{"formula": "Ru₃Cu₄Al₃", "sg": "No. 6", "case": "Pd-for-Cu substitution (Pd_{Cu}) (next to 2 Al, 5 Cu and 5 Ru), with 25% palladium", "xc": "r2SCAN meta-GGA", "lattice parameter a [Å]": 4.790, "lattice constant b [Å]": 4.250, "c-axis lattice parameter [Å]": 6.793, "mean dopant-site bond length (CN = 12) [Å]": 2.677, "relative change in mean atomic volume [%]": 3.179}
{"formula": "Si₅C₃", "sg": "No. 215", "case": "neutral C antisite on the Si site (C_{Si}) (next to 4 Si), 32-atom host supercell, Si-rich regime", "xc": "PET-OMat-S (machine-learned potential)", "E_form [eV]": -2.85}
{"formula": "B1 NaF", "xc": "DFT (PBE)", "calculated bandgap energy [eV]": 6.09, "experiment": "band gap 12.0 eV (298 K, approximate value)"}
{"formula": "ordered TaW₁.₅Mo₀.₅(010) slab", "sg": "No. 35", "case": "film thickness 9.1 Å", "xc": "DFT (PBEsol)", "mean nearest-neighbour distance [Å]": 2.705, "distance between the top and bottom atomic planes of the slab [Å]": 6.918, "shortest nearest-neighbor distance [Å]": 2.672}
{"formula": "NbSnS₂", "sg": "No. 194", "xc": "DFT-LDA", "remark": "doubtful", "electronic density of states near the Fermi level (within about 0.4 eV) [states/eV per atom]": 0.331}
{"formula": "Nb₃CN₂", "sg": "No. 71", "xc": "DFT (PBE)", "ΔHf [eV atom⁻¹]": -0.90}
{"formula": "Sr₂H₃I", "sg": "No. 164", "case": "neutral I vacancy (V_{I}), calculated in a cell of 24 atoms", "xc": "r2SCAN meta-GGA", "calculated widest DOS gap near the Fermi level EF [eV]": 0.386, "calculated HOMO-LUMO energy gap ΔEHL [eV]": 0.098}
{"formula": "rock-salt LaSe", "sg": "Fm-3m", "case": "P substituting for Se, 1 in 16", "xc": "DFT (PBE)", "substitution energy [eV]": 0.43}
{"formula": "Cd₃S₂Se(11-20) slab", "sg": "No. 156", "case": "film thickness 8.5 Å", "xc": "HSE06@PBE", "calculated bandgap energy [eV]": 2.34}
{"formula": "BiPd", "sg": "No. 194", "xc": "DFT (PBEsol)", "calculated bandgap energy [eV]": 0.00, "experiment": "BiPd (orthorhombic, Cmc21): band gap 0 eV (a metal, no gap)"}
{"formula": "InTe", "sg": "No. 160", "case": "two-dimensional crystal, 2L", "xc": "HSE06 hybrid DFT", "remark": "doubtful", "conduction band minimum below the vacuum level [eV]": 3.77}
{"formula": "LiZnN(110) slab", "sg": "No. 216", "case": "film thickness 7.0 Å", "xc": "DFT (PBE)", "ionisation energy [eV]": 2.87}
{"formula": "CSi3", "sg": "P3m1", "case": "(11-20) surface, 5.1 Å film", "xc": "r2SCAN meta-GGA", "calculated bandgap energy [eV]": 0.00}
{"formula": "TiMoN₂", "sg": "No. 156", "case": "Sb-for-Mo substitution (Sb_{Mo}) (site 1 of 2), 1 in every 8 substituted", "xc": "DFT (PBEsol)", "electronic density of states near the Fermi level (within about 0.4 eV) [states/eV per atom]": 0.475}
{"formula": "ordered Zn₀.₅Cd₀.₂₅Hg₀.₂₅S", "sg": "No. 111", "xc": "DFT (PBE)", "remark": "doubtful", "static relative permittivity": 12.9}
{"formula": "ordered MoSe₀.₅Te₁.₅", "sg": "No. 31", "case": "two-dimensional crystal, 1 monolayer", "xc": "r2SCAN+rVV10", "remark": "doubtful: it includes the strain energy of another functional's geometry", "ΔHf [eV atom⁻¹]": -0.32}
{"formula": "GaAl₂As₃", "case": "(010)-oriented film, ≈12-Å-thick layer, film plane {110} in the underlying cubic frame, outermost As exchanged for Sb", "xc": "revPBE", "ionisation energy [eV]": 4.49}
{"formula": "Sn₂SiGe₃", "sg": "No. 8", "xc": "PET-OMAD-S (machine-learned potential)", "Hill shear modulus [GPa]": 28.53, "E_VRH [GPa]": 73.28, "highest Γ-point phonon frequency of the simulation cell [cm^-1]": 360.8, "ΔH_mix relative to SnSi₂ (C2/m) and SnGe₂ (C2/m) [meV atom⁻¹]": 4.713}
{"formula": "CoPd", "sg": "No. 166", "xc": "DFT (PBE)", "electronic density of states near the Fermi level (within about 0.2 eV) [states/eV per atom]": 1.105, "mean Fermi velocity ⟨vF⟩ [10⁵ m/s]": 3.497, "degree of spin polarisation around EF [%]": -75.62, "largest single-site spin moment (m_max) [μB]": 1.898, "experiment": "Co0.5Pd0.5 (alloy, Fm-3m): ordered moment 1.97 μB (for Co, magnetic diffuse neutron scattering)"}
{"formula": "3R-MoSe2", "sg": "R3m", "case": "sheet, 2 layers", "xc": "HSE06@PBE", "remark": "doubtful", "ionisation energy [eV]": 5.14}
{"formula": "LuNiP", "sg": "No. 216", "xc": "DFT-LDA", "calculated bandgap energy [eV]": 0.52}
{"formula": "B2 CsI(110) slab", "case": "film thickness 9.6 Å", "xc": "DFT-LDA", "remark": "doubtful: it includes the strain energy of another functional's geometry", "E_surf [J/m2]": 0.20}
{"formula": "PtCu₄", "sg": "No. 166", "xc": "MEAM (force field)", "minimum optical phonon frequency ω_min at the Γ point (imaginary modes negative) [cm^-1]": 51.77}
{"formula": "Hf₂Si", "case": "(101)-oriented film, with a thickness of about 10 Å", "xc": "PW91+SOC", "WF [eV]": 3.47}
{"formula": "ordered CdSe₀.₆₂₅Te₀.₃₇₅", "sg": "No. 8", "case": "Br-for-Se substitution (Br_{Se}) (site 1 of 5), 1 in every 10 substituted", "xc": "BLYP", "remark": "doubtful: it includes the strain energy of another functional's geometry", "substitution energy [eV]": 0.36}
{"formula": "TiSi", "sg": "No. 65", "case": "Zr-for-Ti substitution (Zr_{Ti}), 1 in every 16 substituted", "xc": "PET-MAD-S 1.6 (machine-learned potential)", "substitution energy [eV]": 0.17}
{"formula": "Na₂CdPb", "sg": "No. 216", "case": "neutral Pb antisite on the Cd site (Pb_{Cd}), calculated in a cell of 32 atoms", "xc": "r2SCAN meta-GGA", "electronic density of states near the Fermi level (within about 0.4 eV) [states/eV per atom]": 0.197}
{"formula": "ordered Hf₀.₅Zr₀.₅SiO₄", "sg": "No. 82", "case": "neutral Zr vacancy (V_{Zr}), calculated in a cell of 60 atoms", "xc": "DFT (PBE)", "total magnetization of the cell [μB]": 4, "largest single-site spin moment (m_max) [μB]": 0.354}
{"formula": "HgMgZn₄S₄Se₂", "sg": "No. 8", "xc": "r2SCAN+D4", "direction-averaged hole mass mh (harmonic mean) [m₀]": 0.486}
{"formula": "GaSe", "sg": "P63/mmc", "xc": "MACE-MPA-0 (machine-learned potential)", "V/N [Å³/atom]": 21.9, "experiment": "GaSe (P-6m2): volume 24.14 Å³/atom (diffraction)"}
{"formula": "Cu₂O(111) slab", "sg": "No. 224", "case": "film thickness 7.3 Å", "xc": "PET-OMat-S (machine-learned potential)", "E_surf [J/m2]": 0.83}
{"formula": "Ca2ZrRuO6", "sg": "I4/m", "xc": "DFT (PBE)", "electronic density of states near the Fermi level (within about 0.4 eV) [states/eV per atom]": 0.282, "degree of spin polarisation around EF [%]": -74.62, "largest single-site spin moment (m_max) [μB]": 1.415}